Benchmark for YFe4Al8 (I4/mmm)

Lattice constant a: calculated: GGA-PBEsol 8.632 Å; GGA-PBE 8.698 Å | expt.: 8.756 Å (single crystal, single-crystal X-ray diffraction); 8.72 Å (CeMn4Al8 type (ordered ThMn12), X-ray diffraction)
Lattice constant c: calculated: GGA-PBEsol 4.982 Å; GGA-PBE 5.023 Å | expt.: 5.04 Å (CeMn4Al8 type (ordered ThMn12), X-ray diffraction); 5.045 Å (single crystal, single-crystal X-ray diffraction)